First-principles data

With PBEsol, we obtain for Mo (at 20 GPa) an average volume per atom of 14 Å³ per atom. Experimentally, Mo (Im-3m) at ambient pressure has a volume of 15.59 Å³/atom (diffraction). With PBEsol, we obtain for MnLi2F6 [#162] a formation energy per atom of -2.7 eV per atom. With EAM (force field), we obtain for FeCo2Ni [Pmm2] a frequency of the lowest Γ-point optical mode (negative values denote imaginary frequencies) of 116.5 cm^-1. Calculations on rhombohedral FeBiO3 (-2% uniaxial strain along [1-100]) with CHGNet 0.3.0 (machine-learned potential) yield an average volume per atom of 13 Å³ per atom. Measurements on unstrained FeBiO3 (R3c) find a volume of 12.36 Å³/atom (296 K, diffraction). With RPBE, we obtain for Hg2AsCl [#160] an average volume per atom of 35 Å³ per atom. With PBEsol, we obtain for bcc Co (remark: doubtful: the cell is unstable against strain in DFT) a second-order elastic constant C11 of 195.9 GPa, a second-order elastic constant C12 of 246.4 GPa and a second-order elastic constant C44 of 147.9 GPa. Calculations on Ti4C3N [Pm-3m] with r²SCAN yield a DOS within ~0.2 eV of E_F of 0.202 states/eV per atom. Calculations on Pb2P2O7 [P21/c] (+4.5% biaxial strain in the (001) plane, other dimensions held) with MACE-MPA-0 (machine-learned potential) yield an energy relative to the unstrained structure of 10.07 meV/atom and an avg. in-plane stress (+ = tension) of 1.801 GPa. With PBE+D3(BJ), we obtain for LiAgClBr [#156] an average volume per atom of 25 Å³ per atom. With PBEsol, we obtain for TiFe2BaO6 [#146] (+1% uniaxial strain along [0001]) (remark: doubtful) an electron band mass of 5.02 m_e. With r²SCAN, we obtain for AlGa2In3P6 [#8] (-1% uniaxial strain along [100]) a m_h* (harmonic average over directions) of 0.237 m_e, an energy relative to the unstrained structure of 1.027 meV/atom and a σ_uniaxial (tensile > 0) of -1.366 GPa. Calculations on anti-NiAs-type NbN (+1% biaxial strain in the (0001) plane, other dimensions held) with PET-OMat-S (machine-learned potential) (remark: without LO-TO splitting) yield an ω_max(Γ) of 630 cm^-1. With PBE, we obtain for GeTiCSn [Pmm2] (on the lattice of GeSiCSn) a calculated band gap of 0.0 eV. With optB88-vdW, we obtain for ZrWSi2 [Pmmm] a calculated band gap of 0.0 eV. With r²SCAN, we obtain for Ag a bulk modulus of 105 GPa. Experiment gives it a bulk modulus of 100 GPa (fcc). Calculations on ordered InGa0.5Al0.5O3 [#146] (-3% uniaxial strain along [11-20]) with HSE06@PBE yield a calculated E_g^dir of 3.817 eV.